Computed values

DFT-PBE gives InSc3O6 (space group Pm) (at 8 GPa) a calculated smallest direct gap of 2.918 eV. PBE0@PBE predicts that Li₂SiO₃ (space group #36) has a calculated smallest direct gap of 8.304 eV. GFN1-xTB (tight binding) predicts that ordered Hf₀.₂₅Ti₀.₇₅O₂ (space group #12) (+1.6% uniaxial strain along [001], other dimensions held) has a calculated smallest direct gap of 1.411 eV. LDA+SOC predicts that ordered GaP₀.₅As₀.₅ (space group #31) (+2% biaxial strain in the (001) plane, other dimensions held) has a calculated smallest direct gap of 0.543 eV. Experimentally, GaP0.5As0.5 (alloy, F-43m) has a smallest direct gap of 2.04 eV (polycrystal, 1e+17 carriers per cm³, 300 K, electroreflectance). DFT-PBE gives ordered Zr₀.₂₅Ti₀.₇₅O₂ (space group #12) (at 3 GPa) a calculated smallest direct gap of 2.069 eV. HSE06@PBE gives a nanosheet of AgP₂BiSe₆ a calculated smallest direct gap of 2.509 eV. GW (G0W0 from PBE) gives marcasite-type FeSe₂ (+1.5% uniaxial strain along [001]) (remark: doubtful) a calculated smallest direct gap of 0.743 eV. PBE0@PBE gives Al₆P₅As (space group #115) (at 3 GPa) a calculated smallest direct gap of 2.781 eV. PBE+SOC gives CaZn₂S₂Se (space group #44) a calculated smallest direct gap of 1.885 eV. GW (G0W0 from LDA) gives InS (space group C2/m) a calculated smallest direct gap of 1.969 eV. Experimentally, InS (Pnnm) has a smallest direct gap of 2.44 eV (single crystal, 300 K, optical measurements). hybrid DFT (HSE06) gives ZrSSe (space group P2/m) (on the lattice of SnSSe) a calculated smallest direct gap of 1.420 eV. HSE06@PBE gives HfO2 (space group P42/nmc) a calculated smallest direct gap of 6.588 eV. As measured, HfO2 (monoclinic, P21/c) has a smallest direct gap of 5.61 eV (powder, 300 K, diffuse reflectance).